Computed values

With GW (G0W0 from LDA), we obtain for orthorhombic SiS2 [Ibam] a calculated E_gap of 4.25 eV.
Calculations on ScGaO₃ [#148] (+1.5% uniaxial deformation along [11-20]) with B3LYP yield a calculated E_gap of 6.40 eV.
Calculations on SiGe [Pmm2] with HSE yield a calculated E_gap of 1.17 eV. In the lab, Si0.5Ge0.5 (alloy, amorphous) shows an optical gap of 1.45 eV (film, hydrogenated a-Si,Ge:H, about 50 at.% Ge, glow discharge, Tauc plot).
With SCAN, we obtain for HfLaNO₂ [#74] a calculated E_gap of 2.61 eV. Experiment gives HfLaNO2 (Pnma) a band gap of 3.35 eV.
Calculations on cubic PbCsBr₃ [#221] (uniaxial ε_[111] = +1.6%, ε⊥ = 0) with r²SCAN yield a calculated E_gap of 2.10 eV.
Calculations on ZnMgO₂ [#123] with PBE0@PBE yield a calculated E_gap of 4.46 eV. As measured, Mg0.5Zn0.5O (alloy) has a band gap of 4.5 eV (film).
Calculations on Na2FeO4 [Cmcm] (-0.8% biaxial strain in the (001) plane) with HSE yield a calculated E_gap of 2.86 eV.
Calculations on ε-MoO₃ with GW (G0W0 from PBE) yield a calculated E_gap of 3.14 eV. In the lab, MoO3 (orthorhombic alpha-MoO3, Pnma) shows a band gap of 3.2 eV.
Calculations on TaSiC₂ [#6] (-0.75% uniaxial deformation along [001]) with rev-vdW-DF2 yield a calculated E_gap of 0.00 eV.
With HSEsol, we obtain for Ge₃Si [#166] ((0001)-plane biaxial strain: +1%) (remark: doubtful: the step to a band edge, which was taken from another method's bands, may not hold here) a calculated E_gap of 0.68 eV.
With AM05, we obtain for beta-Mg₃As₂ a calculated E_gap of 0.90 eV. Experimentally, Mg3As2 (cubic, Ia-3) has a band gap of 2.6 eV.
With TPSS, we obtain for B27 TiSi a calculated E_gap of 0.00 eV. Measurements on it find a band gap of 0 eV (metallic, no gap).
With HSE06@PBE, we obtain for ZnMgNa₂As₂ [#115] ((001)-plane biaxial strain: +2%) a calculated E_gap of 1.25 eV.
Calculations on NbTiO₄ [#115] (at p = 1.5 GPa) with HSE yield a calculated E_gap of 0.00 eV.
With HSE06@PBE, we obtain for SnCdO₃ [#12] ((001)-plane biaxial strain: -1%) a calculated E_gap of 2.08 eV. When unstrained SnCdO3 (perovskite) is measured, the band gap is 3.0 eV.
Calculations on half-Heusler FeNiSb with LDA (remark: not the ground state) yield a calculated E_gap of 0.00 eV.
With WC, we obtain for ZnMgCa₂N₂I₂ [#35] a calculated E_gap of 0.65 eV.
With GGA-PBE, we obtain for Mn₂LiNaO₄ [#3] a calculated E_gap of 1.19 eV.
Calculations on WNbO₄ [#14] (at p = 4 GPa) with HSEsol yield a calculated E_gap of 0.00 eV.
Calculations on rhombohedral FeBiO₃ [#161] (+1% uniaxial deformation along [11-20]) with GGA-PBE (remark: not the ground state) yield a calculated E_gap of 0.00 eV.
Calculations on ZnMg₂CdS₃Se [#8] ((001)-plane biaxial strain: -1.2%) with PBE0@PBE yield a calculated E_gap of 3.77 eV.
With HSE06@PBE, we obtain for CaZn2P2 [P-3m1] (-0.75% biaxial strain in the (11-20) plane) a calculated E_gap of 1.44 eV.
Calculations on Na2CuBr3 [P-3m1] with AM05 yield a calculated E_gap of 1.45 eV.
Calculations on beta-Sn3N4 [P63/m] (-1% biaxial strain in the (0001) plane) with SCAN yield a calculated E_gap of 0.53 eV. When unstrained Sn3N4 (γ, spinel, Fd-3m) is measured, the band gap is 1.55 eV.
Calculations on SnGeSi4N8 [Pm] with GFN1-xTB (tight binding) yield a calculated E_gap of 1.82 eV.
Calculations on 4H-SiC [P63mc] (+0.5% uniaxial strain along [0001]) with PBEsol+D3(BJ) yield a calculated E_gap of 2.30 eV. Measurements on unstrained SiC (4H polytype, P63mc) find a band gap of 3.26 eV.
Calculations on Sn₂CoPd [#58] with GGA-PBEsol yield a calculated E_gap of 0.00 eV.
With LDA, we obtain for Ca₃GeS [#62] a calculated E_gap of 0.59 eV.
Calculations on Sc₂YLaO₆ [#155] with HSE yield a calculated E_gap of 5.61 eV.
Calculations on AlInN₂ [#160] (at p = 1.5 GPa) with LDA yield a calculated E_gap of 0.90 eV. In experiments on Al0.5In0.5N (alloy, wurtzite, P63mc), the optical gap is 2.56 eV (film, sputtered on sapphire, degenerate n-type 10^20-10^21 cm-3, Burstein-Moss shifted).
With PBE+D3(BJ), we obtain for HfSSe [#10] ((100)-plane biaxial strain: +1.5%) a calculated E_gap of 0.45 eV.
Calculations on GaHgSe₂Br [#10] (using the CdGaSe₂Br cell parameters) with LDA yield a calculated E_gap of 0.00 eV.